CuYMgP2 (P3m1) by PET-OMat-S (machine-learned potential) (remark: without LO-TO splitting) -> highest zone-center phonon frequency 353 cm-1
GaB4P5 (R3m), neutral H interstitial, 30-atom simulation cell by r2SCAN+D3(BJ) -> density of states within about 0.4 eV of the Fermi level 0.084 states/eV per atom
SnMgPAs (I212121) by r²SCAN -> lattice constant a 5.960 Å, lattice constant b 6.031 Å, lattice constant c 11.70 Å
Bi3InTe4 (I4/mmm), neutral vacancy on the Te sublattice (next to 4 Bi and 2 In), 40-atom simulation cell by HSE (remark: doubtful) -> density of states within about 0.4 eV of the Fermi level 0.348 states/eV per atom
MgNb2O6 (magnesium niobate) (P21/c), neutral interstitial O, 36-atom simulation cell by BLYP -> calculated widest gap near the Fermi level 2.461 eV, calculated gap between filled and empty levels 2.461 eV; vs measured: undoped MgNb2O6 (Pbcn): optical gap = 4.2 eV (single crystal, 15 K, optical absorption edge)
Eu2CN2Cl2(100) surface (C2/m), 14.2-Å-thick slab by HSE12 -> calculated band gap 2.35 eV
KTlCl4 (I41/a), (001) surface, 15.1 Å film by r²SCAN -> ionization energy 8.03 eV
CoNiCu2 (P2/m) by GGA-PBEsol -> bulk modulus 198 GPa
LaLuO3 (P3m1) by GGA-PBEsol -> formation energy -3.51 eV/atom
W3NbSe7Te (P3m1), Bi replacing W (site 1 of 3), on 1 of 9 sublattice sites by HSE06+D3(BJ) -> density of states within about 0.4 eV of the Fermi level 0.252 states/eV per atom
Ti2Si (I4/mcm), (100) surface, 15.2 Å film by optB88-vdW -> density of states within about 0.2 eV of the Fermi level 0.781 states/eV per atom
CaCO3 (calcium carbonate) (P-1), (001) facet, 18.7-Å-thick slab by HSE -> surface energy 0.37 J/m2; vs measured: CaCO3 (R-3c): surface energy = 0.23 J/m² (single crystal, solid-vapour)
Zn7S5Te2 (Cm) by HSE (remark: doubtful: it includes the strain energy of another functional's geometry) -> formation energy -0.83 eV/atom
CuY2Ca (P4/mmm) by PET-OMAD-S (machine-learned potential) -> bulk modulus 39 GPa
Au5Ba4Ge3 (Cm), neutral vacancy on the Ge sublattice (next to 3 Au and 1 Ge), 36-atom simulation cell by WC -> density of states within about 0.4 eV of the Fermi level 0.404 states/eV per atom
Zn6MgO7 (Imm2), neutral vacancy on the Zn sublattice (site 1 of 3), 28-atom simulation cell by r²SCAN -> net spin moment of the cell 2 μB, largest spin moment on one atom 0.398 μB
MoTaHf2Si2 (Pmc21), Nb replacing Ta, on 1 of 4 sublattice sites by r2SCAN+D3(BJ) -> density of states within about 0.4 eV of the Fermi level 0.272 states/eV per atom
SnTi2ZrSe8 (P2) by r2SCAN+D3(BJ) -> density of states within about 0.4 eV of the Fermi level 0.195 states/eV per atom, energy of mixing from ZrSn3Se8 and ZrTi3Se8 in the P2/m structure 28.28 meV/atom
Cs2NaAlF6 (Fm-3m), S substituting for F, 1 in 24 by r²SCAN -> mean distance from the doped site to its nearest neighbour 2.374 Å, change in volume per atom 4.959 %
Ca2Mn3O8 (C2/m) by r²SCAN (remark: not the ground state) -> volume 11.5 Å³/atom; vs measured: volume = 11.53 Å³/atom (diffraction)
Sn3MoS4Te4 (Cm), Bi replacing Te (4-fold site), on 1 of 8 sublattice sites by rMS-RPBEl (remark: doubtful: it includes the strain energy of another functional's geometry) -> substitution energy 0.16 eV
Mg3TiNi4 (P4/mmm), (110) surface, 8.4 Å film by r²SCAN -> mean distance to the nearest neighbour 2.497 Å, distance between the film's outermost nuclei 6.789 Å, shortest distance between two atoms 2.349 Å
MnMoV2 (P4/mmm), neutral vanadium on the Mn site, 32-atom simulation cell by HSEsol -> density of states within about 0.4 eV of the Fermi level 0.489 states/eV per atom
PtY2Si3 (P6/mmm), Hf replacing Y (next to 12 Si), on 1 of 8 sublattice sites by r²SCAN -> density of states within about 0.4 eV of the Fermi level 0.291 states/eV per atom